First-principles data

When O2Zr (P42/nmc) at ambient pressure is measured, the volume is 11.16 Å³/atom (diffraction). t-O2Zr (P = 2.5 GPa) was studied in DFT-LDA, where its volume equals 10.7 Å³ per atom.
As measured, Ge (Fd-3m) has a shear modulus of 52 GPa (300 K, sqrt(C44(C11-C12)/2) from single-crystal constants) and a Young's modulus of 133 GPa (single crystal, 298 K, whisker, along its axis). Within DFT (PBEsol), lonsdaleite Ge is found to have an arithmetic mean of the Voigt and Reuss shear moduli of 46.11 GPa, a Young's modulus E in the Hill approximation of 112.0 GPa, an elastic modulus C11 of 133.0 GPa, an elastic modulus C12 of 36.55 GPa, an elastic modulus C13 of 24.19 GPa and an elastic modulus C33 of 153.0 GPa.
antifluorite Rb2Te was studied in r2SCAN meta-GGA, where its volume equals 52.1 Å³ per atom.
Within GW (G₀W₀@PBE), tetragonal AlBN2 (P-4m2) (+3% (001) biaxial strain) is found to have a calculated minimum direct band gap of 4.311 eV.
Within r2SCAN meta-GGA, MgCd2Te3 (P3m1) is found to have a hole eff. mass (directional harmonic avg.) of 0.280 m₀.
InAlP2 (P-4m2) (-2.4% uniaxial strain along [100]) was studied in DFT (PBEsol) (remark: without LO-TO splitting), where its highest phonon wavenumber at q = 0 (without LO–TO splitting) equals 423 cm⁻¹.
Within DFT (PBEsol), tetragonal Hf2Pd (I4/mmm) (-1% (001) biaxial strain) (remark: without LO-TO splitting) is found to have a highest phonon wavenumber at q = 0 (without LO–TO splitting) of 173 cm⁻¹.
As measured, unstrained CTi (Fm-3m) has a volume of 10.13 Å³/atom (diffraction). B1 CTi (+1.2% (001) biaxial strain) was studied in GFN1-xTB (tight binding), where its volume equals 9.9 Å³ per atom.
AgAl5 (P2/m) was studied in DFT (PBE), where its average DOS within approximately ±0.2 eV of the Fermi level equals 0.358 states/eV per atom.
T2-Al2C2Mg (P-3m1) (ε_[11-20] = -1%, uniaxial) was studied in DFT (PBE) (remark: doubtful), where its m_e* equals 0.36 m₀.
Within MACE-MPA-0 (machine-learned potential), tetragonal Si2TaTi (P4/mmm) is found to have a volume of 16.4 Å³ per atom.
Within PET-OMAD-S (machine-learned potential), MoZr3N4 (P-6m2) is found to have an enthalpy of formation of -1.52 eV per atom.
Within MACE-MPA-0 (machine-learned potential), CoGe (Pm-3m) is found to have a volume of 11.9 Å³ per atom.
Within DFT (PBEsol), fluorite CdF2 (+2.4% (001) biaxial strain) (remark: doubtful) is found to have a hole eff. mass (directional harmonic avg.) of 2.659 m₀.
La4Sb3P (Pm-3m) was studied in DFT (PBEsol), where its bulk modulus equals 62 GPa.
Within PBE+D3(BJ), rhombohedral GeMgO3 (R-3c) is found to have a m_e* of 0.32 m₀.
Within mBJ, CaMg2Sb2 (P-3m1) (-0.5% biaxial strain in the (0001) plane) is found to have a m_e* of 0.35 m₀.
Within DFT (PBEsol), hexagonal RhRu3 (P-6m2) is found to have a bulk modulus of 333 GPa.
Within DFT (PBEsol), tetragonal C2TiW (P-4m2) is found to have an ab-plane electron-phonon resistivity at 300 K of 22.52 uOhm cm, a c-axis electron-phonon resistivity at 300 K of 39.45 uOhm cm, a λ_ep of 0.584 and a conduction-electron mean free path at 300 K of 4.611 nm.
Within DFT (PBEsol), tetragonal Ru3TaTi2 (P4/mmm) is found to have an arithmetic mean of the Voigt and Reuss shear moduli of 100.9 GPa, a Young's modulus E in the Hill approximation of 266.1 GPa, an elastic modulus C11 of 390.0 GPa, an elastic modulus C12 of 147.6 GPa, an elastic modulus C13 of 180.6 GPa and an elastic modulus C33 of 398.0 GPa.
Within r2SCAN meta-GGA, NaTl-type LiZn (+3.6% shear deformation between [001] and [110]) is found to have an average DOS within approximately ±0.2 eV of the Fermi level of 0.293 states/eV per atom, an average Fermi velocity of 10.60 10⁵ m/s, a free-carrier plasma energy averaged over all directions of 8.112 eV, a direction-averaged ρλ of 8.395 10⁻¹⁶ Ω m², a strain energy per atom of 2.442 meV/atom and a shearing stress (τ) of 1.664 GPa.
Within r2SCAN meta-GGA, Ti2TaWN2 (P4mm) is found to have a volume of 12.3 Å³ per atom.
Measurements on unstrained OZn (P63mc) find an electron mass of 0.3 m_e. zincite (OZn) (+2.4% (0001) biaxial strain) was studied in DFT (PBEsol), where its m_e* equals 0.13 m₀.
Within DFT (PBEsol), cubic NiSnTi (F-43m) (constrained to the HfNiSn lattice) is found to have a lowest optical-branch frequency at the BZ center (negative for an imaginary mode) of 194.6 cm⁻¹.